| compound | symmetry | case | theory | remark | result | experiment |
|---|---|---|---|---|---|---|
| BaMgGe | P4/nmm | - | r2SCAN+rVV10 | - | bulk modulus B 37 GPa | - |
| Cs2KPdF6 | I4/mmm | - | r²SCAN | - | magnetization M 0.00 μB/atom | - |
| HgS (mercury(II) sulfide) | C2/c | - | HSE06 | - | computed lowest direct bandgap 2.47 eV | HgS (P3221): band gap 2.0 eV |
| ordered MgTe0.5S0.5 | I-42d | - | HSEsol | - | computed lowest direct bandgap 3.32 eV; mass density 3.18 g cm⁻³; formation energy with respect to competing phases 58 meV per atom | - |
| spinel cobalt orthogermanate | - | - | r2SCAN+U | - | volume per atom 10.3 Å3/atom | - |
| Y4CoNi3Sb4 | P-43m | - | PBEsol | the magnetic order is undecided | magnetization M 0.02 μB/atom | - |
| ClO2F (chloryl fluoride) | P-1 | - | r2SCAN+rVV10 | - | computed electronic band gap 3.17 eV | - |
| Eu2HIF2 | P-3m1 | - | r2SCAN+rVV10 | - | highest magnetic moment on any atom 6.74 μ_B; saturation magnetization 1.40 T; energy of the lowest non-ferromagnetic order relative to the ferromagnetic state 1 meV per magnetic atom | - |
| Ba2SmFe3O8 | P4/mmm | - | r2SCAN+U | 4f levels left out | computed electronic band gap 1.38 eV | - |
| SrNiAs | P-6m2 | - | r²SCAN | - | formation energy per atom -0.88 eV/atom | - |
| PdHg | P-43m | no spin | r²SCAN | - | volume per atom 19.2 Å3/atom | PdHg (P4/mmm): volume 16.91 Å³/atom (diffraction) |
| Pd3Tl2S2 | R-3m | - | r²SCAN | - | magnetization M 0.00 μB/atom | - |
| Ba2MgF6 | I4/m | - | r2SCAN0 | - | magnetization M 0.00 μB/atom | - |
| CdBe4S5 | I-4m2 | - | PBE | - | computed lowest direct bandgap 2.83 eV | - |
| He2NiO2 | R-3m | - | r2SCAN+rVV10 | - | mass density 2.62 g cm⁻³; formation energy with respect to competing phases 26 meV per atom; E_coh 2.66 eV/atom | - |
| MgFeO2 | I41/amd | - | PBE+U | - | volume per atom 10.2 Å3/atom | - |
| Li2Ge2O5 (lithium digermanate) | Ccc2 | - | r²SCAN | - | mass density 3.52 g cm⁻³; E_coh 4.79 eV/atom | - |
| Ti2TcGa | P4/mmm | - | the RPA on formation and cohesion (on PBEsol's orbitals) | from hcp Ti | compound formation energy from RPA total energies -0.57 eV/atom | - |
| C2NS2 | P2/c | - | r2SCAN+D4 | - | formation energy per atom 0.30 eV/atom | - |
| Co2Cu | R-3m | u: 6.8, double counting: fixed, kelvin: 600 | PBEsol+DMFT at 600 K with U = 6.8 eV and a fixed double counting | - | magnetic-ion share of the DMFT DOS at the gap edge where that share is smaller (0 if gapless or if a wide band sets the gap) 0.0 % | - |
| TlMgGaO4 | R3m | - | HSE06 | - | computed lowest direct bandgap 2.42 eV | - |
| TlRuO3 | R-3 | - | HSE06 | - | highest magnetic moment on any atom 1.52 μ_B; saturation magnetization 0.00 T; energy of the lowest non-ferromagnetic order relative to the ferromagnetic state -160 meV per magnetic atom | - |
| CoBr2 | I-42d | - | r²SCAN | - | formation energy per atom -0.64 eV/atom | CoBr2 (P-3m1): formation enthalpy -0.795 eV/atom (298 K) |
| RbTlBi2S4 | R-3m | - | r2SCAN+rVV10 | - | formation energy per atom -0.72 eV/atom | - |